{"compound": "tetragonal TiNi4Ge5", "space_group": "P4/mmm", "method": "PET-OMat-S (machine-learned potential)", "average volume per atom [A^3/atom]": 13.7}
{"compound": "monoclinic indium niobate", "space_group": "P2/c", "system": "+1.6% uniaxial strain parallel to [100]", "method": "r2SCAN", "average volume per atom [A^3/atom]": 12.2, "measured": "unstrained InNbO4 (P2/c): volume = 11.96 Å³/atom (diffraction)"}
{"compound": "B2SbAs", "space_group": "Cm", "system": "+2% uniaxial strain along [100]", "method": "r2SCAN-L", "average volume per atom [A^3/atom]": 16.1}
{"compound": "tetragonal Ti2NiLi5", "space_group": "I4/mmm", "method": "HISS", "average volume per atom [A^3/atom]": 15.5}
{"compound": "B2 CuZr", "method": "EAM (force field)", "average volume per atom [A^3/atom]": 16.2}
{"compound": "tetragonal IrAlO4", "space_group": "I4_1md", "system": "at p = 7.5 GPa", "method": "r2SCAN", "average volume per atom [A^3/atom]": 9.5}
{"compound": "BaCd3O4", "space_group": "Cmmm", "method": "r2SCAN", "average volume per atom [A^3/atom]": 15.0}
{"compound": "Cr3Sn", "space_group": "Pm-3n", "method": "LDA", "average volume per atom [A^3/atom]": 12.9}
{"compound": "Bi2GeO5", "space_group": "Cmc21", "method": "r2SCAN", "average volume per atom [A^3/atom]": 14.7, "measured": "volume = 14.46 Å³/atom (diffraction)"}
{"compound": "tetragonal IrPdSi", "space_group": "P4/nmm", "method": "PBEsol", "average volume per atom [A^3/atom]": 14.0}
{"compound": "monoclinic CaMg5InGa", "space_group": "C2/c", "method": "HSE06", "remark": "doubtful: the k-mesh, or the interpolation on it, may be too coarse", "average volume per atom [A^3/atom]": 23.9}
{"compound": "AlCrRh4Ga2", "space_group": "P4/mmm", "system": "at 6 GPa", "method": "PBEsol", "average volume per atom [A^3/atom]": 13.0}
{"compound": "tetragonal U2RhCd8", "space_group": "P4/mmm", "method": "PBEsol", "average volume per atom [A^3/atom]": 21.9}
{"compound": "alpha-CTa2", "system": "at p = 5 GPa", "method": "r2SCAN", "average volume per atom [A^3/atom]": 13.6, "measured": "CTa2 (P-3m1) at ambient pressure: volume = 13.77 Å³/atom (293 K, diffraction)"}
{"compound": "orthorhombic Fe7Pt", "space_group": "Cmmm", "method": "PBEsol", "average volume per atom [A^3/atom]": 11.7}
{"compound": "monoclinic C4O2S4", "space_group": "P2_1/c", "system": "at p = 1.5 GPa", "method": "rVV10", "average volume per atom [A^3/atom]": 15.3, "measured": "C4O2S4 (P21/c) at ambient pressure: volume = 17.27 Å³/atom (293 K, diffraction)"}
{"compound": "monoclinic tin niobate", "space_group": "C2/c", "method": "PBEsol", "average volume per atom [A^3/atom]": 12.9, "measured": "volume = 12.87 Å³/atom (diffraction)"}
{"compound": "orthorhombic GaAlSbAs", "space_group": "Pmm2", "method": "LDA", "average volume per atom [A^3/atom]": 25.3}
{"compound": "rhombohedral Mg3CrO6", "space_group": "R3", "method": "PBEsol", "average volume per atom [A^3/atom]": 9.9}
{"compound": "cubic Ni7Sn", "space_group": "Fm-3m", "method": "MACE-MPA-0 (machine-learned potential)", "average volume per atom [A^3/atom]": 11.9}
{"compound": "cubic MgMnF6", "space_group": "Fm-3m", "system": "spin-parallel state", "method": "r2SCAN", "average volume per atom [A^3/atom]": 13.4}
{"compound": "cubic Li6PO5I", "space_group": "F-43m", "system": "+3% (001) biaxial strain", "method": "r2SCAN", "average volume per atom [A^3/atom]": 11.8}
{"compound": "Sc2FeIn", "space_group": "P4/mmm", "method": "LDA", "average volume per atom [A^3/atom]": 17.4}
{"compound": "hexagonal Sc6ZnS2", "space_group": "P-62m", "system": "P-62m-ordered, unlike-pair fraction 0%", "method": "PET-OMat-S (machine-learned potential)", "average volume per atom [A^3/atom]": 19.3}
{"compound": "tetragonal SrMg2InGe", "space_group": "I4mm", "system": "at p = 3 GPa", "method": "PBEsol", "average volume per atom [A^3/atom]": 23.5}
{"compound": "cubic Ba2FePbO6", "space_group": "Fm-3m", "method": "TM", "remark": "not the ground state", "average volume per atom [A^3/atom]": 14.0}
{"compound": "tetragonal LaNiAs2", "space_group": "P4/nmm", "system": "+1% (001) biaxial strain", "method": "PET-MAD-S 1.6 (machine-learned potential)", "average volume per atom [A^3/atom]": 20.5}
{"compound": "tetragonal Zr3RuZn2", "space_group": "I4/mmm", "system": "I4/mmm-ordered, unlike-pair fraction 67%", "method": "r2SCAN", "average volume per atom [A^3/atom]": 18.1}
{"compound": "orthorhombic MgHg2Zn2Te5", "space_group": "F222", "method": "PBEsol", "remark": "doubtful: it relaxed to a cell whose proportions differ from the given one's by over 8%", "average volume per atom [A^3/atom]": 31.6}
{"compound": "monoclinic bismuth telluride", "space_group": "P2_1/m", "method": "PET-OMat-S+D3(BJ) (machine-learned potential)", "average volume per atom [A^3/atom]": 34.7, "measured": "Bi2Te3 (R-3m): volume = 33.95 Å³/atom (diffraction)"}
{"compound": "trigonal SbAl3N2P2", "space_group": "P3m1", "method": "PBEsol", "average volume per atom [A^3/atom]": 15.5}
{"compound": "rhombohedral Cs3K2AgSb2", "space_group": "R-3m", "system": "-3.6% (10-10) biaxial strain", "method": "HSE06", "average volume per atom [A^3/atom]": 40.5}